Simulation summary

crystal  space group  theory  V/N [Å3/atom]  measured
orthorhombic TiMoSn  Pnma, no. 62  DFT (r2SCAN)  17.7  -
orthorhombic MgTiO(PO4)F  P212121, no. 19  DFT (r2SCAN)  10.7  -
KSrBiBr2  P4/nmm  r²SCAN+rVV10  32.7  -
rhombohedral InAl3Se4  R3m, no. 160  r²SCAN+rVV10  26.1  -
monoclinic RbTlBi2S4  C2, no. 5  DFT (r2SCAN)  31.5  -
TiNb2  I4/mmm  DFT (r2SCAN)  17.7  -
tetragonal Sr2Bi2IBr  P4/nmm, no. 129  rev-vdW-DF2  33.5  -
rhombohedral SrSn2P2  R-3m, no. 166  hybrid DFT (HSE06)  26.0  -
tetragonal LiBTe2  I-42d, no. 122  DFT (r2SCAN)  23.5  -
tetragonal RaTaN2  P4/nmm, no. 129  r²SCAN+rVV10  22.4  -
cubic LaY  Fd-3m, no. 227  DFT (r2SCAN)  34.9  -
tetragonal LiBaSn3  I-4m2, no. 119  DFT (r2SCAN)  30.1  -
NASICON-type Na4Zr2Ge3O12  -  DFT (r2SCAN)  13.8  Na4Zr2Ge3O12 (R-3): volume 13.77 Å³/atom (diffraction)
beta-calcium metasilicate  P-1, no. 2  hybrid DFT (HSE06)  13.3  volume 12.56 Å³/atom (diffraction)
tetragonal KTlCl4  I41/a, no. 88  r²SCAN+rVV10  29.4  volume 30.33 Å³/atom (diffraction)
orthorhombic ZnAu(CN)3  Ima2, no. 46  DFT (r2SCAN)  23.5  -